First-principles data

phosphorus (R-3m), at 6 GPa / r²SCAN+D3(BJ) (remark: without LO-TO splitting) / top zone-centre optical mode: 612 cm⁻¹; vs experiment: P (orthorhombic A17 black phosphorus, Cmce) at ambient pressure: highest zone-centre phonon 467 cm⁻¹ (Raman)
Mg2LaCdP3 (P63/mmc) / DFT-r2SCAN (remark: without LO-TO splitting) / top zone-centre optical mode: 413 cm⁻¹
VCoGe (F-43m) / DFT-PBEsol (remark: without LO-TO splitting) / top zone-centre optical mode: 301 cm⁻¹
bulk Janus 3R-MoSSe, at 6 GPa / rev-vdW-DF2 (remark: without LO-TO splitting) / top zone-centre optical mode: 440 cm⁻¹; vs experiment: MoSSe (P3m1): highest zone-centre phonon 442 cm⁻¹ (film, 1 layer, 10 K, Raman)
AgSnF₆ (P-1) / DFT-PBEsol (remark: without LO-TO splitting) / top zone-centre optical mode: 580 cm⁻¹
Ti₄MoWC₄ (Pm) / DFT-PBEsol (remark: without LO-TO splitting) / top zone-centre optical mode: 709 cm⁻¹
Rb₂InScS₄ (P2/m) / DFT-PBEsol (remark: without LO-TO splitting) / top zone-centre optical mode: 300 cm⁻¹
In4GeSb2S (I-42m) / DFT-PBEsol (remark: without LO-TO splitting) / top zone-centre optical mode: 213 cm⁻¹
Zr₃S₂Se₄ (R3), +2% strain applied along the [0001] axis / GFN1-xTB (tight binding) (remark: doubtful: it relaxed to a cell whose proportions differ from the given one's by over 8%; without LO-TO splitting) / top zone-centre optical mode: 258 cm⁻¹
Y2ZrP3 (I4/mmm), +1% biaxial strain in the (001) plane, other dimensions held / DFT-r2SCAN (remark: without LO-TO splitting) / top zone-centre optical mode: 335 cm⁻¹
LaFBr2 (P63/mmc), +1.5% uniaxial strain along [11-20], other dimensions held / r²SCAN+D3(BJ) (remark: without LO-TO splitting) / top zone-centre optical mode: 300 cm⁻¹
LaPbO₂Br (I4mm), (001) in-plane biaxial strain of +2%, no out-of-plane cell relaxation / DFT-r2SCAN (remark: without LO-TO splitting) / top zone-centre optical mode: 417 cm⁻¹
Zn4RhNi (I4/mmm) / PET-OMat-S (machine-learned potential) (remark: without LO-TO splitting) / top zone-centre optical mode: 282 cm⁻¹
Rb₂MgSiO₄ (I-42m) / DFT-HSE06 (remark: without LO-TO splitting) / top zone-centre optical mode: 882 cm⁻¹
HfIr (Pmma) / DFT-PBEsol (remark: without LO-TO splitting) / top zone-centre optical mode: 164 cm⁻¹
In₂GeTe (I-42d), +1.6% biaxial strain parallel to (001) / DFT-PBEsol (remark: without LO-TO splitting) / top zone-centre optical mode: 232 cm⁻¹
SrPt₃Tl₂ (P6/mmm) / DFT-r2SCAN (remark: without LO-TO splitting) / top zone-centre optical mode: 172 cm⁻¹
MgHg₂ZnSe₄ (R3m) / DFT-PBEsol (remark: without LO-TO splitting) / top zone-centre optical mode: 289 cm⁻¹
Cu2Sb-type MnAlGe (P4/nmm) / DFT-HSE06 (remark: doubtful; without LO-TO splitting) / top zone-centre optical mode: 325 cm⁻¹
FrRb3I4 (Cmmm), on the lattice of FrK3I4 / r²SCAN+D3(BJ)-ATM (remark: without LO-TO splitting) / top zone-centre optical mode: 102 cm⁻¹
Cd3Zn3Se5Te (P3m1) / Stillinger-Weber (force field) (remark: without LO-TO splitting) / top zone-centre optical mode: 317 cm⁻¹
Cd₃Mg₃S₄Se₂ (P3m1) / DFT-PBEsol (remark: without LO-TO splitting) / top zone-centre optical mode: 375 cm⁻¹
Cu₂CdPbS₂Te₂ (Fmm2), at 2 GPa / DFT-r2SCAN (remark: without LO-TO splitting) / top zone-centre optical mode: 270 cm⁻¹
BaLaCu2Zn2 (P-3m1) / PET-OMAD-S (machine-learned potential) (remark: doubtful: it relaxed to a cell whose proportions differ from the given one's by over 8%; without LO-TO splitting) / top zone-centre optical mode: 149 cm⁻¹